LiO (P-6m2) by DFT-PBEsol => V/N 8.2 A^3/atom; vs experiment: LiO (P63/mmc): volume 8.37 Å³/atom (diffraction)